HSE06 hybrid DFT predicts that BaBiSe2F [P4/nmm] has a computed smallest direct gap of 1.059 eV and a median energy of the optical transitions of 2.481 eV.

DFT (PBEsol) gives IrCo5Ni [Cmmm] (+1% biaxial strain in the (100) plane) a volume of 11.1 Å³/atom.

r2SCAN-L predicts that SrNiRuGe<sub>2</sub> [#119] (+1.6% biaxial strain in the (100) plane) has a density of states within about 0.2 eV of the Fermi level of 0.358 states/eV per atom, an energy relative to the unstrained cell of 3.828 meV/atom and a mean in-plane stress, positive in tension of 2.152 GPa.

EAM (force field) predicts that Ag<sub>7</sub>Pt<sub>2</sub> [#139] (remark: without LO-TO splitting) has a top optical phonon of 177 cm-1.

HSE06 hybrid DFT gives B<sub>2</sub>SbAs [#8] (Cm order with 56% unlike pairs) a density of 5.798 g/cm³, a mean distance to the nearest neighbour of 2.115 Å, a lattice constant a of 13.17 Å, a lattice constant b of 3.519 Å, a lattice constant c of 8.419 Å and a β of the conventional cell of 105.9 °.

r2SCAN meta-GGA predicts that FeS [P63/mmc] has an elastic constant C33 of 342.6 GPa, an elastic constant C44 of 99.48 GPa, a Poisson's ratio (Hill average) of 0.255, a longitudinal speed of sound in a polycrystal of 7.117 km/s, a transverse speed of sound in a polycrystal of 4.082 km/s and an elastic Debye temperature of 586.1 K. Experimentally, FeS (P4/nmm) has a Debye temperature of 253.7 K (single crystal, calorimetric, T^3 term of heat capacity).

DFT (PBEsol) predicts that Ag<sub>5</sub>Zn<sub>2</sub> [#139] has a density of states within about 0.2 eV of the Fermi level of 0.264 states/eV per atom.

DFT (PBEsol) predicts that Pb<sub>2</sub>CdSnTe<sub>4</sub> [#22] (remark: doubtful: it relaxed to a cell whose proportions differ from the given one's by over 8%) has a computed band gap of 0.00 eV.